Simulation summary

Crystal & Space group & Method & Remark & Result & experiment \\
\hline
K4CdP2 & R-3m & PET-OMat-S (machine-learned potential) & - & elastic constant C44 5.15 GPa; Poisson's ratio (Hill average) 0.293; longitudinal speed of sound in a polycrystal 3.509 km/s; transverse speed of sound in a polycrystal 1.898 km/s; elastic Debye temperature 189.6 K & - \\
Sr2PAt & R-3m, #166 & DFT-PBEsol & - & elastic constant C44 18.45 GPa; Poisson's ratio (Hill average) 0.249; longitudinal speed of sound in a polycrystal 3.346 km/s; transverse speed of sound in a polycrystal 1.935 km/s; elastic Debye temperature 196.3 K & - \\
wurtzite GaN & P63mc & DFT-r2SCAN & - & elastic constant C44 95.84 GPa; Poisson's ratio (Hill average) 0.255; longitudinal speed of sound in a polycrystal 7.567 km/s; transverse speed of sound in a polycrystal 4.338 km/s; elastic Debye temperature 636.8 K & C44 = 105 GPa (wurtzite), Poisson's ratio = 0.23 (wurtzite), longitudinal speed of sound = 7.799 km/s (single crystal, average of measured single-crystal elastic constants), transverse speed of sound = 4.44 km/s (from the single-crystal elastic constants), Debye temperature = 600 K (298 K) \\
RbCrSe2 & P-3m1, #164 & SevenNet-0 (machine-learned potential) & - & elastic constant C44 19.93 GPa; Poisson's ratio (Hill average) 0.272; longitudinal speed of sound in a polycrystal 3.903 km/s; transverse speed of sound in a polycrystal 2.183 km/s; elastic Debye temperature 246.1 K & - \\
MgLaPt4Al2 & R-3m, #166 & PET-OMAD-S (machine-learned potential) & - & elastic constant C44 31.28 GPa; Poisson's ratio (Hill average) 0.362; longitudinal speed of sound in a polycrystal 3.850 km/s; transverse speed of sound in a polycrystal 1.793 km/s; elastic Debye temperature 231.3 K & - \\
Zr2Ti2C3N & R-3m, #166 & PET-OMAD-S (machine-learned potential) & - & elastic constant C44 178.9 GPa; Poisson's ratio (Hill average) 0.208; longitudinal speed of sound in a polycrystal 8.624 km/s; transverse speed of sound in a polycrystal 5.236 km/s; elastic Debye temperature 771.3 K & - \\
Hf8Si & I4/mmm, #139 & PET-OMat-S (machine-learned potential) & - & elastic constant C44 67.46 GPa; Poisson's ratio (Hill average) 0.286; longitudinal speed of sound in a polycrystal 3.707 km/s; transverse speed of sound in a polycrystal 2.030 km/s; elastic Debye temperature 243.8 K & - \\
ZrPd2Au & I4/mmm, #139 & PET-MAD-S 1.6 (machine-learned potential) & - & elastic constant C44 63.22 GPa; Poisson's ratio (Hill average) 0.334; longitudinal speed of sound in a polycrystal 4.118 km/s; transverse speed of sound in a polycrystal 2.057 km/s; elastic Debye temperature 268.0 K & - \\
rhombohedral barium metatitanate & - & SevenNet-l3i5 (machine-learned potential) & - & elastic constant C44 28.76 GPa; Poisson's ratio (Hill average) 0.328; longitudinal speed of sound in a polycrystal 5.009 km/s; transverse speed of sound in a polycrystal 2.532 km/s; elastic Debye temperature 354.4 K & BaTiO3 (P4mm): longitudinal speed of sound = 5.47 km/s (ceramic, poled, along poling axis), transverse speed of sound = 3160 m/s (298 K, poled ceramic, constant D); BaTiO3 (tetragonal, P4mm): Poisson's ratio = 0.332 (293 K, polycrystal average from single-crystal data) \\
CoCu3 & P-6m2, #187 & EAM (force field) & - & elastic constant C44 37.47 GPa; Poisson's ratio (Hill average) 0.334; longitudinal speed of sound in a polycrystal 4.866 km/s; transverse speed of sound in a polycrystal 2.429 km/s; elastic Debye temperature 356.9 K & - \\
Ta2MoMn & P4/mmm, #123 & MACE-MPA-0 (machine-learned potential) & - & elastic constant C44 76.80 GPa; Poisson's ratio (Hill average) 0.344; longitudinal speed of sound in a polycrystal 5.529 km/s; transverse speed of sound in a polycrystal 2.697 km/s; elastic Debye temperature 359.5 K & - \\
SbH4Br & P4/nmm, #129 & HSE06+D3 & doubtful: the differences between the cells may be largely numerical noise or rounding & elastic constant C44 9.32 GPa & - \\
ScPdAuAg & I-4m2, #119 & PET-MAD-S 1.6 (machine-learned potential) & doubtful: it relaxed to a cell whose proportions differ from the given one's by over 8% & elastic constant C44 71.19 GPa; Poisson's ratio (Hill average) 0.334; longitudinal speed of sound in a polycrystal 3.914 km/s; transverse speed of sound in a polycrystal 1.954 km/s; elastic Debye temperature 253.2 K & - \\
Ti2In & P63/mmc, #194 & SevenNet-0 (machine-learned potential) & - & elastic constant C44 13.38 GPa; Poisson's ratio (Hill average) 0.416; longitudinal speed of sound in a polycrystal 4.796 km/s; transverse speed of sound in a polycrystal 1.823 km/s; elastic Debye temperature 232.8 K & - \\
BaCu2P2 & I4/mmm, #139 & MACE-MPA-0 (machine-learned potential) & - & elastic constant C44 30.40 GPa; Poisson's ratio (Hill average) 0.292; longitudinal speed of sound in a polycrystal 4.148 km/s; transverse speed of sound in a polycrystal 2.248 km/s; elastic Debye temperature 276.5 K & - \\
Cd4HgSe5 & R3m & DFT-PBEsol & - & elastic constant C44 12.98 GPa; Poisson's ratio (Hill average) 0.369; longitudinal speed of sound in a polycrystal 3.439 km/s; transverse speed of sound in a polycrystal 1.568 km/s; elastic Debye temperature 172.5 K & - \\
IrCo4Ag3 & P3m1, #156 & SevenNet-l3i5 (machine-learned potential) & - & elastic constant C44 24.84 GPa; Poisson's ratio (Hill average) 0.386; longitudinal speed of sound in a polycrystal 4.298 km/s; transverse speed of sound in a polycrystal 1.851 km/s; elastic Debye temperature 257.5 K & - \\
TiPd3Zn2 & P4/mmm, #123 & PET-OMat-S (machine-learned potential) & - & elastic constant C44 74.58 GPa; Poisson's ratio (Hill average) 0.349; longitudinal speed of sound in a polycrystal 4.686 km/s; transverse speed of sound in a polycrystal 2.255 km/s; elastic Debye temperature 306.9 K & - \\
Ta5Rh & P4/mmm, #123 & PET-OMAD-S (machine-learned potential) & - & elastic constant C44 63.90 GPa; Poisson's ratio (Hill average) 0.384; longitudinal speed of sound in a polycrystal 4.021 km/s; transverse speed of sound in a polycrystal 1.746 km/s; elastic Debye temperature 228.6 K & - \\
SrNi2Ga2 & I4/mmm, #139 & SevenNet-0 (machine-learned potential) & - & elastic constant C44 8.14 GPa; Poisson's ratio (Hill average) 0.397; longitudinal speed of sound in a polycrystal 3.364 km/s; transverse speed of sound in a polycrystal 1.392 km/s; elastic Debye temperature 176.3 K & - \\
Hf6CO2 & P-31m & SevenNet-0 (machine-learned potential) & - & elastic constant C44 41.86 GPa; Poisson's ratio (Hill average) 0.387; longitudinal speed of sound in a polycrystal 4.141 km/s; transverse speed of sound in a polycrystal 1.780 km/s; elastic Debye temperature 239.4 K & - \\
Mg2Cu3Ga & P63/mmc, #194 & PET-OMat-S (machine-learned potential) & - & elastic constant C44 42.77 GPa; Poisson's ratio (Hill average) 0.263 & - \\
CsK3Hf4Te8 & R3m & PET-OMat-S (machine-learned potential) & - & elastic constant C44 18.85 GPa; highest zone-centre vibration of the computed cell 168.9 cm⁻¹; energy of mixing from KHfTe2 and CsHfTe2 in the R3m structure 7.253 meV/atom; Poisson's ratio (Hill average) 0.272; longitudinal speed of sound in a polycrystal 2.951 km/s; transverse speed of sound in a polycrystal 1.651 km/s & - \\
Zr2TiNi & P4mm, #99 & EAM (force field) & doubtful: it relaxed to a cell whose proportions differ from the given one's by over 8% & elastic constant C44 68.55 GPa; Poisson's ratio (Hill average) 0.344; longitudinal speed of sound in a polycrystal 4.932 km/s; transverse speed of sound in a polycrystal 2.406 km/s; elastic Debye temperature 306.5 K & - \\
SrTiSn3 & P63/mmc, #194 & SevenNet-l3i5 (machine-learned potential) & - & elastic constant C44 13.25 GPa; Poisson's ratio (Hill average) 0.357; longitudinal speed of sound in a polycrystal 3.317 km/s; transverse speed of sound in a polycrystal 1.564 km/s; elastic Debye temperature 175.8 K & - \\
Fe5Pt2PdNi2 & P4mm & EAM (force field) & - & elastic constant C44 99.37 GPa; Poisson's ratio (Hill average) 0.383 & - \\
RuIr5Ga4 & P4/mmm, #123 & SevenNet-l3i5 (machine-learned potential) & - & elastic constant C44 48.17 GPa; Poisson's ratio (Hill average) 0.407; longitudinal speed of sound in a polycrystal 4.572 km/s; transverse speed of sound in a polycrystal 1.814 km/s; elastic Debye temperature 251.1 K & - \\
lithium aluminum disulfide & I-42d, #122 & WC & - & elastic constant C44 32.16 GPa; Poisson's ratio (Hill average) 0.315; longitudinal speed of sound in a polycrystal 5.988 km/s; transverse speed of sound in a polycrystal 3.113 km/s; elastic Debye temperature 382.9 K & - \\
Pd3Ni5 & R-3m & MACE-MPA-0 (machine-learned potential) & - & elastic constant C44 75.60 GPa; Poisson's ratio (Hill average) 0.314 & - \\
Nb5Mo4Co & P4/mmm & PET-OMat-S (machine-learned potential) & - & elastic constant C44 41.66 GPa; Poisson's ratio (Hill average) 0.370; longitudinal speed of sound in a polycrystal 5.558 km/s; transverse speed of sound in a polycrystal 2.525 km/s; elastic Debye temperature 333.0 K & - \\
MoCo5 & P-62m, #189 & EAM (force field) & - & elastic constant C44 46.27 GPa; Poisson's ratio (Hill average) 0.404; longitudinal speed of sound in a polycrystal 4.877 km/s; transverse speed of sound in a polycrystal 1.955 km/s; elastic Debye temperature 289.2 K & - \\
MgCd3STe3 & R3m, #160 & PET-OMat-S (machine-learned potential) & - & elastic constant C44 11.52 GPa; Poisson's ratio (Hill average) 0.338; longitudinal speed of sound in a polycrystal 3.372 km/s; transverse speed of sound in a polycrystal 1.667 km/s; elastic Debye temperature 173.3 K & - \\